First-principles data

orthorhombic Hf3Co2CuSn2Sb [Imm2], temperature: 300 | Boltzmann equation in PET-MAD, on a structure that the potential relaxed and DFT didn't | average κL at 300 K (MLIP, BTE): 9.87 W/(m K) | BTE-calculated κ_latt in the direction of easiest heat flow at 300 K (ML interatomic potential): 10.56 W/(m K) | lowest principal lattice thermal conductivity (LTC) at 300 K from a phonon BTE calculation with a machine learning potential (MLP): 8.80 W/(m K) | highest-to-lowest directional ratio of lattice thermal conductivity κl at 300 K obtained by solving the BTE with a machine learning potential (MLP): 1.20 | average lattice thermal conductivity without isotope scattering at 300 K from the Boltzmann transport equation with a machine-learned interatomic potential: 9.99 W/(m K) | average fractional linewidth Γ/ω at T = 300 K from the phonon BTE with an ML potential: 0.66 %
V2O5 [C2/c], temperature: 300 | Boltzmann equation in PET-MAD, on a structure that the potential relaxed and DFT didn't | average κL at 300 K (MLIP, BTE): 6.00 W/(m K) | BTE-calculated κ_latt in the direction of easiest heat flow at 300 K (ML interatomic potential): 8.30 W/(m K) | lowest principal lattice thermal conductivity (LTC) at 300 K from a phonon BTE calculation with a machine learning potential (MLP): 3.87 W/(m K) | highest-to-lowest directional ratio of lattice thermal conductivity κl at 300 K obtained by solving the BTE with a machine learning potential (MLP): 2.14 | average lattice thermal conductivity without isotope scattering at 300 K from the Boltzmann transport equation with a machine-learned interatomic potential: 6.00 W/(m K) | average fractional linewidth Γ/ω at T = 300 K from the phonon BTE with an ML potential: 2.61 %; vs expt.: V2O5 (Pmmn): thermal conductivity = 4.4 W/(m K) (298 K)
ZnAlON [R3m], temperature: 300, grain: 20 | Boltzmann equation in PET-MAD, on a structure that the potential relaxed and DFT didn't | average κL at 300 K (MLIP, BTE): 56.11 W/(m K) | BTE-calculated κ_latt in the direction of easiest heat flow at 300 K (ML interatomic potential): 59.84 W/(m K) | lowest principal lattice thermal conductivity (LTC) at 300 K from a phonon BTE calculation with a machine learning potential (MLP): 48.65 W/(m K) | highest-to-lowest directional ratio of lattice thermal conductivity κl at 300 K obtained by solving the BTE with a machine learning potential (MLP): 1.23 | average lattice thermal conductivity without isotope scattering at 300 K from the Boltzmann transport equation with a machine-learned interatomic potential: 61.79 W/(m K) | average fractional linewidth Γ/ω at T = 300 K from the phonon BTE with an ML potential: 0.52 %
rhombohedral ZnInAl2As3Se [R3m], temperature: 300 | Boltzmann equation in PET-MAD, on a structure that the potential relaxed and DFT didn't | average κL at 300 K (MLIP, BTE): 14.27 W/(m K) | BTE-calculated κ_latt in the direction of easiest heat flow at 300 K (ML interatomic potential): 16.27 W/(m K) | lowest principal lattice thermal conductivity (LTC) at 300 K from a phonon BTE calculation with a machine learning potential (MLP): 10.28 W/(m K) | highest-to-lowest directional ratio of lattice thermal conductivity κl at 300 K obtained by solving the BTE with a machine learning potential (MLP): 1.58 | average lattice thermal conductivity without isotope scattering at 300 K from the Boltzmann transport equation with a machine-learned interatomic potential: 14.46 W/(m K) | average fractional linewidth Γ/ω at T = 300 K from the phonon BTE with an ML potential: 0.91 %
cubic Lu3Al3V2O12 [Ia-3d], temperature: 300 | Boltzmann equation in PET-OMat, on a structure that the potential relaxed and DFT didn't | average κL at 300 K (MLIP, BTE): 3.97 W/(m K) | BTE-calculated κ_latt in the direction of easiest heat flow at 300 K (ML interatomic potential): 3.97 W/(m K) | lowest principal lattice thermal conductivity (LTC) at 300 K from a phonon BTE calculation with a machine learning potential (MLP): 3.97 W/(m K) | highest-to-lowest directional ratio of lattice thermal conductivity κl at 300 K obtained by solving the BTE with a machine learning potential (MLP): 1.00 | average lattice thermal conductivity without isotope scattering at 300 K from the Boltzmann transport equation with a machine-learned interatomic potential: 3.97 W/(m K) | average fractional linewidth Γ/ω at T = 300 K from the phonon BTE with an ML potential: 2.38 %
rhombohedral K6CdTl6Pb6 [R-3], temperature: 300 | Boltzmann equation in PET-MAD, on a structure that the potential relaxed and DFT didn't | average κL at 300 K (MLIP, BTE): 0.24 W/(m K) | BTE-calculated κ_latt in the direction of easiest heat flow at 300 K (ML interatomic potential): 0.28 W/(m K) | lowest principal lattice thermal conductivity (LTC) at 300 K from a phonon BTE calculation with a machine learning potential (MLP): 0.22 W/(m K) | highest-to-lowest directional ratio of lattice thermal conductivity κl at 300 K obtained by solving the BTE with a machine learning potential (MLP): 1.26 | average lattice thermal conductivity without isotope scattering at 300 K from the Boltzmann transport equation with a machine-learned interatomic potential: 0.24 W/(m K) | average fractional linewidth Γ/ω at T = 300 K from the phonon BTE with an ML potential: 7.14 %
rock-salt LaP [Fm-3m], temperature: 300 | Boltzmann equation in PET-OMat, on a structure that the potential relaxed and DFT didn't | average κL at 300 K (MLIP, BTE): 11.08 W/(m K) | BTE-calculated κ_latt in the direction of easiest heat flow at 300 K (ML interatomic potential): 11.08 W/(m K) | lowest principal lattice thermal conductivity (LTC) at 300 K from a phonon BTE calculation with a machine learning potential (MLP): 11.08 W/(m K) | highest-to-lowest directional ratio of lattice thermal conductivity κl at 300 K obtained by solving the BTE with a machine learning potential (MLP): 1.00 | average lattice thermal conductivity without isotope scattering at 300 K from the Boltzmann transport equation with a machine-learned interatomic potential: 11.08 W/(m K) | average fractional linewidth Γ/ω at T = 300 K from the phonon BTE with an ML potential: 1.40 %
monoclinic Lu6Th2V5Re3B32 [Pm], temperature: 300 | Boltzmann equation in PET-MAD, on a structure that the potential relaxed and DFT didn't | average κL at 300 K (MLIP, BTE): 15.17 W/(m K) | BTE-calculated κ_latt in the direction of easiest heat flow at 300 K (ML interatomic potential): 16.31 W/(m K) | lowest principal lattice thermal conductivity (LTC) at 300 K from a phonon BTE calculation with a machine learning potential (MLP): 13.80 W/(m K) | highest-to-lowest directional ratio of lattice thermal conductivity κl at 300 K obtained by solving the BTE with a machine learning potential (MLP): 1.18 | average lattice thermal conductivity without isotope scattering at 300 K from the Boltzmann transport equation with a machine-learned interatomic potential: 15.38 W/(m K) | average fractional linewidth Γ/ω at T = 300 K from the phonon BTE with an ML potential: 0.71 %
cubic La2Zr2O7 [Fd-3m], temperature: 300 | Boltzmann equation in PET-MAD, on a structure that the potential relaxed and DFT didn't | average κL at 300 K (MLIP, BTE): 2.26 W/(m K) | BTE-calculated κ_latt in the direction of easiest heat flow at 300 K (ML interatomic potential): 2.26 W/(m K) | lowest principal lattice thermal conductivity (LTC) at 300 K from a phonon BTE calculation with a machine learning potential (MLP): 2.26 W/(m K) | highest-to-lowest directional ratio of lattice thermal conductivity κl at 300 K obtained by solving the BTE with a machine learning potential (MLP): 1.00 | average lattice thermal conductivity without isotope scattering at 300 K from the Boltzmann transport equation with a machine-learned interatomic potential: 2.27 W/(m K) | average fractional linewidth Γ/ω at T = 300 K from the phonon BTE with an ML potential: 5.02 %; vs expt.: thermal conductivity = 2.41 W/(m K) (polycrystal, 98.75% dense, 295 K, laser flash)
trigonal KZnGaAl2P4 [P3m1], temperature: 300 | Boltzmann equation in PET-MAD, on a structure that the potential relaxed and DFT didn't | average κL at 300 K (MLIP, BTE): 12.72 W/(m K) | BTE-calculated κ_latt in the direction of easiest heat flow at 300 K (ML interatomic potential): 18.00 W/(m K) | lowest principal lattice thermal conductivity (LTC) at 300 K from a phonon BTE calculation with a machine learning potential (MLP): 2.15 W/(m K) | highest-to-lowest directional ratio of lattice thermal conductivity κl at 300 K obtained by solving the BTE with a machine learning potential (MLP): 8.38 | average lattice thermal conductivity without isotope scattering at 300 K from the Boltzmann transport equation with a machine-learned interatomic potential: 13.27 W/(m K) | average fractional linewidth Γ/ω at T = 300 K from the phonon BTE with an ML potential: 0.72 %
NaCaAl4Ge3As [P3m1], temperature: 300 | Boltzmann equation in PET-MAD, on a structure that the potential relaxed and DFT didn't | average κL at 300 K (MLIP, BTE): 4.84 W/(m K) | BTE-calculated κ_latt in the direction of easiest heat flow at 300 K (ML interatomic potential): 6.62 W/(m K) | lowest principal lattice thermal conductivity (LTC) at 300 K from a phonon BTE calculation with a machine learning potential (MLP): 1.28 W/(m K) | highest-to-lowest directional ratio of lattice thermal conductivity κl at 300 K obtained by solving the BTE with a machine learning potential (MLP): 5.18 | average lattice thermal conductivity without isotope scattering at 300 K from the Boltzmann transport equation with a machine-learned interatomic potential: 4.95 W/(m K) | average fractional linewidth Γ/ω at T = 300 K from the phonon BTE with an ML potential: 1.22 %
rhombohedral Ba2SrPb6Ge6O21 [R-3c], temperature: 300 | Boltzmann equation in PET-MAD, on a structure that the potential relaxed and DFT didn't | average κL at 300 K (MLIP, BTE): 0.74 W/(m K) | BTE-calculated κ_latt in the direction of easiest heat flow at 300 K (ML interatomic potential): 0.86 W/(m K) | lowest principal lattice thermal conductivity (LTC) at 300 K from a phonon BTE calculation with a machine learning potential (MLP): 0.69 W/(m K) | highest-to-lowest directional ratio of lattice thermal conductivity κl at 300 K obtained by solving the BTE with a machine learning potential (MLP): 1.25 | average lattice thermal conductivity without isotope scattering at 300 K from the Boltzmann transport equation with a machine-learned interatomic potential: 0.75 W/(m K) | average fractional linewidth Γ/ω at T = 300 K from the phonon BTE with an ML potential: 5.59 %
BaHfV2O6 [Cmc21], temperature: 300 | Boltzmann equation in PET-OMat, on a structure that the potential relaxed and DFT didn't | average κL at 300 K (MLIP, BTE): 2.71 W/(m K) | BTE-calculated κ_latt in the direction of easiest heat flow at 300 K (ML interatomic potential): 3.35 W/(m K) | lowest principal lattice thermal conductivity (LTC) at 300 K from a phonon BTE calculation with a machine learning potential (MLP): 1.78 W/(m K) | highest-to-lowest directional ratio of lattice thermal conductivity κl at 300 K obtained by solving the BTE with a machine learning potential (MLP): 1.88 | average lattice thermal conductivity without isotope scattering at 300 K from the Boltzmann transport equation with a machine-learned interatomic potential: 2.72 W/(m K) | average fractional linewidth Γ/ω at T = 300 K from the phonon BTE with an ML potential: 2.60 %
PdSnS [Pca21], temperature: 300 | Boltzmann equation in PET-MAD, on a structure that the potential relaxed and DFT didn't | average κL at 300 K (MLIP, BTE): 10.60 W/(m K) | BTE-calculated κ_latt in the direction of easiest heat flow at 300 K (ML interatomic potential): 11.69 W/(m K) | lowest principal lattice thermal conductivity (LTC) at 300 K from a phonon BTE calculation with a machine learning potential (MLP): 9.19 W/(m K) | highest-to-lowest directional ratio of lattice thermal conductivity κl at 300 K obtained by solving the BTE with a machine learning potential (MLP): 1.27 | average lattice thermal conductivity without isotope scattering at 300 K from the Boltzmann transport equation with a machine-learned interatomic potential: 10.98 W/(m K) | average fractional linewidth Γ/ω at T = 300 K from the phonon BTE with an ML potential: 0.60 %
orthorhombic MgSiN2 [Pna21], temperature: 300 | Boltzmann equation in PET-MAD, on a structure that the potential relaxed and DFT didn't | average κL at 300 K (MLIP, BTE): 50.11 W/(m K) | BTE-calculated κ_latt in the direction of easiest heat flow at 300 K (ML interatomic potential): 51.55 W/(m K) | lowest principal lattice thermal conductivity (LTC) at 300 K from a phonon BTE calculation with a machine learning potential (MLP): 47.48 W/(m K) | highest-to-lowest directional ratio of lattice thermal conductivity κl at 300 K obtained by solving the BTE with a machine learning potential (MLP): 1.09 | average lattice thermal conductivity without isotope scattering at 300 K from the Boltzmann transport equation with a machine-learned interatomic potential: 52.29 W/(m K) | average fractional linewidth Γ/ω at T = 300 K from the phonon BTE with an ML potential: 0.45 %
orthorhombic BiCuO3 [Pnma], temperature: 300 | Boltzmann equation in PET-MAD, on a structure that the potential relaxed and DFT didn't | average κL at 300 K (MLIP, BTE): 3.42 W/(m K) | BTE-calculated κ_latt in the direction of easiest heat flow at 300 K (ML interatomic potential): 4.76 W/(m K) | lowest principal lattice thermal conductivity (LTC) at 300 K from a phonon BTE calculation with a machine learning potential (MLP): 2.66 W/(m K) | highest-to-lowest directional ratio of lattice thermal conductivity κl at 300 K obtained by solving the BTE with a machine learning potential (MLP): 1.79 | average lattice thermal conductivity without isotope scattering at 300 K from the Boltzmann transport equation with a machine-learned interatomic potential: 3.42 W/(m K) | average fractional linewidth Γ/ω at T = 300 K from the phonon BTE with an ML potential: 2.29 %
orthorhombic LiIn3GaP3TeS [Imm2], temperature: 300 | Boltzmann equation in PET-MAD, on a structure that the potential relaxed and DFT didn't | average κL at 300 K (MLIP, BTE): 13.06 W/(m K) | BTE-calculated κ_latt in the direction of easiest heat flow at 300 K (ML interatomic potential): 18.01 W/(m K) | lowest principal lattice thermal conductivity (LTC) at 300 K from a phonon BTE calculation with a machine learning potential (MLP): 4.03 W/(m K) | highest-to-lowest directional ratio of lattice thermal conductivity κl at 300 K obtained by solving the BTE with a machine learning potential (MLP): 4.47 | average lattice thermal conductivity without isotope scattering at 300 K from the Boltzmann transport equation with a machine-learned interatomic potential: 13.57 W/(m K) | average fractional linewidth Γ/ω at T = 300 K from the phonon BTE with an ML potential: 0.68 %
hexagonal Y2O2S [P63/mmc], temperature: 300 | Boltzmann equation in PET-MAD, on a structure that the potential relaxed and DFT didn't | average κL at 300 K (MLIP, BTE): 12.84 W/(m K) | BTE-calculated κ_latt in the direction of easiest heat flow at 300 K (ML interatomic potential): 14.62 W/(m K) | lowest principal lattice thermal conductivity (LTC) at 300 K from a phonon BTE calculation with a machine learning potential (MLP): 9.29 W/(m K) | highest-to-lowest directional ratio of lattice thermal conductivity κl at 300 K obtained by solving the BTE with a machine learning potential (MLP): 1.57 | average lattice thermal conductivity without isotope scattering at 300 K from the Boltzmann transport equation with a machine-learned interatomic potential: 12.95 W/(m K) | average fractional linewidth Γ/ω at T = 300 K from the phonon BTE with an ML potential: 1.12 %
cubic MgCl2 [Fd-3m], temperature: 300, grain: 20 | Boltzmann equation in PET-MAD, on a structure that the potential relaxed and DFT didn't | average κL at 300 K (MLIP, BTE): 4.00 W/(m K) | BTE-calculated κ_latt in the direction of easiest heat flow at 300 K (ML interatomic potential): 4.00 W/(m K) | lowest principal lattice thermal conductivity (LTC) at 300 K from a phonon BTE calculation with a machine learning potential (MLP): 4.00 W/(m K) | highest-to-lowest directional ratio of lattice thermal conductivity κl at 300 K obtained by solving the BTE with a machine learning potential (MLP): 1.00 | average lattice thermal conductivity without isotope scattering at 300 K from the Boltzmann transport equation with a machine-learned interatomic potential: 4.06 W/(m K) | average fractional linewidth Γ/ω at T = 300 K from the phonon BTE with an ML potential: 2.22 %
trigonal YHfONS [P3m1], temperature: 300 | Boltzmann equation in PET-MAD, on a structure that the potential relaxed and DFT didn't | average κL at 300 K (MLIP, BTE): 12.16 W/(m K) | BTE-calculated κ_latt in the direction of easiest heat flow at 300 K (ML interatomic potential): 14.47 W/(m K) | lowest principal lattice thermal conductivity (LTC) at 300 K from a phonon BTE calculation with a machine learning potential (MLP): 7.54 W/(m K) | highest-to-lowest directional ratio of lattice thermal conductivity κl at 300 K obtained by solving the BTE with a machine learning potential (MLP): 1.92 | average lattice thermal conductivity without isotope scattering at 300 K from the Boltzmann transport equation with a machine-learned interatomic potential: 12.25 W/(m K) | average fractional linewidth Γ/ω at T = 300 K from the phonon BTE with an ML potential: 1.10 %
rhombohedral Cs3Mo2N5 [R-3c], temperature: 300 | Boltzmann equation in PET-MAD, on a structure that the potential relaxed and DFT didn't | average κL at 300 K (MLIP, BTE): 0.81 W/(m K) | BTE-calculated κ_latt in the direction of easiest heat flow at 300 K (ML interatomic potential): 1.21 W/(m K) | lowest principal lattice thermal conductivity (LTC) at 300 K from a phonon BTE calculation with a machine learning potential (MLP): 0.62 W/(m K) | highest-to-lowest directional ratio of lattice thermal conductivity κl at 300 K obtained by solving the BTE with a machine learning potential (MLP): 1.97 | average lattice thermal conductivity without isotope scattering at 300 K from the Boltzmann transport equation with a machine-learned interatomic potential: 0.81 W/(m K) | average fractional linewidth Γ/ω at T = 300 K from the phonon BTE with an ML potential: 7.42 %
orthorhombic Fe2O3 [Imm2], temperature: 300 | Boltzmann equation in PET-OMat, on a structure that the potential relaxed and DFT didn't (remark: without scattering by spins) | average κL at 300 K (MLIP, BTE): 4.38 W/(m K) | BTE-calculated κ_latt in the direction of easiest heat flow at 300 K (ML interatomic potential): 5.36 W/(m K) | lowest principal lattice thermal conductivity (LTC) at 300 K from a phonon BTE calculation with a machine learning potential (MLP): 3.81 W/(m K) | highest-to-lowest directional ratio of lattice thermal conductivity κl at 300 K obtained by solving the BTE with a machine learning potential (MLP): 1.41 | average lattice thermal conductivity without isotope scattering at 300 K from the Boltzmann transport equation with a machine-learned interatomic potential: 4.39 W/(m K) | MLIP lattice thermal conductivity in the a direction at 300 K from the phonon BTE: 5.36 W/(m K); vs expt.: Fe2O3 (hematite, R-3c): thermal conductivity = 11.23 W/(m K) (295 K), thermal conductivity = 14.7 W/(m K) (in the basal plane, 298 K)
cubic HfPtSi [F-43m], temperature: 300 | Boltzmann equation in PET-MAD, on a structure that the potential relaxed and DFT didn't | average κL at 300 K (MLIP, BTE): 31.13 W/(m K) | BTE-calculated κ_latt in the direction of easiest heat flow at 300 K (ML interatomic potential): 31.13 W/(m K) | lowest principal lattice thermal conductivity (LTC) at 300 K from a phonon BTE calculation with a machine learning potential (MLP): 31.13 W/(m K) | highest-to-lowest directional ratio of lattice thermal conductivity κl at 300 K obtained by solving the BTE with a machine learning potential (MLP): 1.00 | average lattice thermal conductivity without isotope scattering at 300 K from the Boltzmann transport equation with a machine-learned interatomic potential: 32.39 W/(m K) | average fractional linewidth Γ/ω at T = 300 K from the phonon BTE with an ML potential: 0.18 %
rhombohedral LaAlB2O6 [R-3], temperature: 300 | Boltzmann equation in PET-MAD, on a structure that the potential relaxed and DFT didn't | average κL at 300 K (MLIP, BTE): 2.86 W/(m K) | BTE-calculated κ_latt in the direction of easiest heat flow at 300 K (ML interatomic potential): 3.27 W/(m K) | lowest principal lattice thermal conductivity (LTC) at 300 K from a phonon BTE calculation with a machine learning potential (MLP): 2.05 W/(m K) | highest-to-lowest directional ratio of lattice thermal conductivity κl at 300 K obtained by solving the BTE with a machine learning potential (MLP): 1.60 | average lattice thermal conductivity without isotope scattering at 300 K from the Boltzmann transport equation with a machine-learned interatomic potential: 2.90 W/(m K) | average fractional linewidth Γ/ω at T = 300 K from the phonon BTE with an ML potential: 4.40 %